DFT results

r²SCAN gives CsBaHf4Sb4N2 in P4/mmm, no. 123 a bulk elastic modulus of 53 GPa.
r²SCAN+rVV10 predicts that the neutral Ag vacancy in Na4Ag2MnCl8 in P4/nmm, no. 129 (Ag-rich) has a ΔEf of 0.59 eV.
the study of a defect (r²SCAN, against HSE06's band edges) predicts that Cl at an interstitial site in MgHfO3 (magnesium hafnate) in R3c, no. 161 has a defect formation enthalpy at mid-gap EF under the growth conditions most favourable to the defect of 5.04 eV and a formation energy of interstitial Cl at mid-gap, referenced to elemental Cl of 3.84 eV.
When As2Se3 (P21/c) is measured, the volume is 25.62 Å³/atom (diffraction). r²SCAN+rVV10 predicts that As2Se3 (diarsenic triselenide) in R3, no. 146 has an average volume per atom of 30.2 Å³/atom.
r²SCAN+rVV10 predicts that a (112)-oriented surface of Cs2UO4 (caesium uranate) in Pnma, no. 62 (remark: perhaps lowered by a distortion) has a γ_surf of 0.38 J m-2.
r²SCAN+rVV10 predicts that GaAlSe3 in P31c, no. 159 has a layer exfoliation energy of 18.3 meV/Å^2.
r²SCAN gives pyrochlore Mn2In2O7 a mass per unit volume of 6.53 g/cm3, an energy above the convex hull of competing phases of -15 meV/atom and a cohesive energy Ec of 4.78 eV per atom.
GGA-PBEsol gives MgGeV2O8 in C2/m (compare: mixture) a volume V from the PBE functional revised for solids (PBEsol) of 11.70 Å³/atom and a formation energy calculated with the PBEsol functional of -2.297 eV per atom.